First-principles data

Compound, Symmetry, Theory, Remark, Maximum zone-center phonon frequency (no LO-TO splitting) [cm⁻¹], lab value
ZnTe, P6422, r2SCAN meta-GGA, without LO-TO splitting, 190, "ZnTe (zinc blende, F-43m): highest zone-centre phonon = 177 cm⁻¹ (single crystal, 300 K, off-resonance Raman)"